Simulation summary

crystal & space group & case & theory & volume [Å³ per atom] & observed \\
\hline
Ba2PCl & R-3m, rhombohedral & - & PET-OMAD-S (machine-learned potential) & 34.2 & volume 35.15 Å³/atom (diffraction) \\
zinc blende BeTe & - & -1% axial strain in the [111] direction & GFN1-xTB (tight binding) & 21.3 & - \\